r²SCAN+rVV10 predicts that bilayer CdPb2O2Cl2 (remark: this method failed a lab check: normal stiffness) has an out-of-plane interlayer stiffness of 69.3 GPa/nm.
r²SCAN+rVV10 with HSE06 band edges gives Fm-3m PbTe(100) on P3121 Te(10-10) a valence band offset Ev(PbTe) − Ev(Te) of 0.0411 eV and a conduction band offset Ec(PbTe) − Ec(Te) of 0.0146 eV.
r²SCAN+rVV10 with HSE06 band edges gives Si(110) (Fd-3m) on Sr3V2O8(01-12) (R-3m) a valence band offset Ev(Si) − Ev(Sr3V2O8) of 3.90 eV and a conduction band offset Ec(Si) − Ec(Sr3V2O8) of -0.217 eV.
r²SCAN+U predicts that TaCuO3 in C2/m, monoclinic has a calculated electronic band gap of 2.32 eV. In experiments on TaCuO3 (R-3c), the band gap is 2.23 eV (powder, diffuse reflectance).